| formula | functional | maximum local spin moment [Bohr magnetons] | lab value |
|---|---|---|---|
| double perovskite La2LiO6Ru | r2SCAN meta-GGA | 2.014 | ordered moment 2.2 μB (for Ru, give or take 0.2, by neutron diffraction) |